Computed values

HSE06 gives defect chalcopyrite zinc indium selenide (+1.5% (001) biaxial strain) a theoretical minimum direct band gap of 1.945 eV. Experiment gives unstrained ZnIn2Se4 (thiogallate, I-4) a smallest direct gap of 1.82 eV (300 K, optical).
PBE predicts that a sheet of PbI2 has a theoretical minimum direct band gap of 2.907 eV.
HSE06@PBE predicts that W3MoS8 [Pmm2] has a theoretical minimum direct band gap of 1.960 eV. Experimentally, Mo0.25W0.75S2 (alloy, P63/mmc) has an optical gap of 1.9 eV (1 layer, reflectance contrast at room temperature).
GW (G₀W₀@PBEsol) gives 3C-SiC [F-43m] a theoretical minimum direct band gap of 5.610 eV. When it is measured, the smallest direct gap is 6.0 eV (3C, 298 K).